DFT results

titanium tantalum germanide (Ti2TaGe3) (space group P2/c) | LAK | volume: 17.4 Å³/atom
Nd3InN (space group Pm-3m) | PBEsol | volume: 23.3 Å³/atom; vs expt.: volume 24.70 Å³/atom (diffraction)
ordered CdTe0.5S0.5 (space group P-4m2) | PET-OMAD-S+D3(BJ) (machine-learned potential) | volume: 28.2 Å³/atom
YSn3 (space group Pm-3m) | LDA | volume: 24.4 Å³/atom
hafnium vanadium oxide (HfVO4) (space group P-421m) | MACE-MPA-0 (machine-learned potential) | volume: 11.5 Å³/atom
ordered CoGe0.5Si0.5 (space group P21) | PET-OMat-S (machine-learned potential) | volume: 11.7 Å³/atom
Y2AlIn5 (space group I4/mmm) | r2SCAN | volume: 23.7 Å³/atom
ordered Al0.25In0.75P (space group P-43m) | r2SCAN | volume: 24.3 Å³/atom
bismuth iodide (space group P-31m) | PET-MAD-S 1.6+D3(BJ) (machine-learned potential) | volume: 42.3 Å³/atom; vs expt.: BiI3 (R-3): volume 42.23 Å³/atom (diffraction)
wurtzite indium(III) antimonide | PBEsol | volume: 34.7 Å³/atom; vs expt.: InSb (F-43m): volume 33.85 Å³/atom (diffraction)
BiSbSe2Te (space group R3m) | PBEsol+D3(BJ) | volume: 27.2 Å³/atom
B2 TaMo | LDA | volume: 15.9 Å³/atom